Calculated properties

Q: What does PET-OMAD-S (machine-learned potential) give for Ta$_3$TiCN$_3$ [Pm]?
A: The Hill-averaged shear modulus G$_H$ is 172.5 GPa, the Young's modulus (Voigt–Reuss–Hill average) is 430.3 GPa, the ν$_{VRH}$ is 0.247, the aggregate compressional wave velocity V$_P$ is 6.358 km s⁻¹, the v$_t$ (polycrystal) is 3.685 km s⁻¹ and the Debye temperature from elastic wave velocities is 555.4 K.

Q: What does r2SCAN meta-GGA give for Zn8AgAu [P2/m]?
A: The wavenumber of the lowest-lying optical phonon at the Brillouin zone centre (negative if imaginary) is 36.20 1/cm.

Task: estimate the sX-LDA result for Ga$_2$SeTe$_2$ [Cc] (ε$_{biax}$ = -1% in the (010) plane).
Answer: calculated bandgap energy 1.6 eV
Experiment gives unstrained Ga2SeTe2 (defect zincblende, vacancies without long-range order, F-43m) a band gap of 1.27 eV (optical transmission and reflectance).

Task: estimate the PBEsol+D3(BJ) result for B$_4$P$_3$Sb [P3m1] (+0.5% strain applied along the [1$\bar{1}$00] axis).
Answer: strain energy 0.291 meV per atom and uniaxial tensile stress (negative in compression) 1.411 GPa

Q: What does r2SCAN meta-GGA give for LiZnSH [R-3m]?
A: The harmonic mean of the directional hole effective masses is 0.632 m_e.

Task: estimate the HSE12s result for cubic Laves phase NbCo$_2$.
Answer: N(E) within ~0.2 eV of E$_F$ 0.644 states/eV per atom

Q: What does vdW-DF-cx give for CuHg$_2$GaSe$_3$S [P1]?
A: The cell volume per atom is 25 Å3/atom.

Task: estimate the HSE06 hybrid DFT result for TaNi [P4/nmm].
Answer: C13 173.7 GPa, C33 347.6 GPa, C44 113.3 GPa, ν$_{VRH}$ 0.315, aggregate compressional wave velocity V$_P$ 5.067 km s⁻¹ and v$_t$ (polycrystal) 2.635 km s⁻¹